Calculated properties

Formula  Symmetry  Case  Method  Remark  Calculated energy band gap [eV]  measured
Bi2Sb2SeTe5  Imm2  -  HSE06  -  0.00  -
Zr5In  Cmmm  -  vdW-DF3-opt2  -  0.00  -
BaFe2H6  P6/mmm  -  GGA-PBEsol  -  0.00  -
BaYNO(010)  Pca2<sub>1</sub>  8.4 Å film  HSE06  -  1.79  -
Zr<sub>6</sub>Ga<sub>2</sub>Al  -  (10-10) film, about 13 Å thick (on the ordered crystal's own axes), with Zn for the outermost Ga  HSE06  -  0.00  -
SrAg<sub>2</sub>Zn<sub>2</sub>  P4/nmm  -  HSE06  -  0.00  -
MnAg<sub>3</sub>S<sub>4</sub>(100)  I-42m  14.0 Å film  HSE12s  -  0.00  -
barium iridate (BaIrO<sub>3</sub>)  P6<sub>3</sub>mc  (11-20)-oriented surface, 11.4 Å film  HISS  -  0.00  bulk BaIrO3 (9R, C2/m): optical gap 0.15 eV (single crystal, approximate, gap opening below the 180 K magnetic transition)
Zn<sub>5</sub>Cd<sub>3</sub>S<sub>2</sub>Se<sub>4</sub>Te<sub>2</sub>  Cm  -  r2SCAN+rVV10  -  0.84  -
NaBiW2O8  C2/m  -  HSE06  -  4.22  NaBiW2O8 (alloy, I41/a): band gap 3.6 eV (10 K, optical transmission)
Ti<sub>3</sub>FeCo<sub>2</sub>  P4/mmm  -  r2SCAN+rVV10  doubtful  0.00  -
Fe<sub>2</sub>Co<sub>3</sub>Ni<sub>2</sub>  R3m  -  r2SCAN+rVV10  -  0.00  -
Cs<sub>5</sub>HF<sub>4</sub>(110)  I4/m  6.7 Å film  r2SCAN+D3(BJ)-ATM+SOC  doubtful  2.99  -
Zr4Ag3  I4/mmm  -  HSE06  -  0.00  -
CoCu<sub>3</sub>Ni  Cm  -  PBEsol+DMFT  -  0.00  -
NaSr<sub>2</sub>Pb<sub>2</sub>B<sub>3</sub>N<sub>6</sub>  Fmmm  -  HSE06  -  1.43  -
Ba3Zn2P4  C2/m  (010) surface, 4.3 Å film  HSE06  -  0.84  -
SbSe2  P-1  -  r2SCANh  -  1.35  -
Rb<sub>3</sub>TlLa<sub>2</sub>In<sub>2</sub>O<sub>8</sub>  C2/m  -  HSE06  -  2.88  -
WPt4Cu3  I4/mmm  (100) surface, 9.7 Å film  r2SCAN+SOC  -  0.00  -
MgCd<sub>2</sub>Se<sub>3</sub>(010)  Imm2  19.2 Å film  HSE06  -  2.38  -
Mg2PbS3  P-3m1  -  GGA-PBEsol  -  1.16  -
CeOBiS<sub>2</sub>  P4/nmm  -  optPBE-vdW  -  0.00  -
MgHg2SSe2  Cm  -  HSE06  -  0.70  -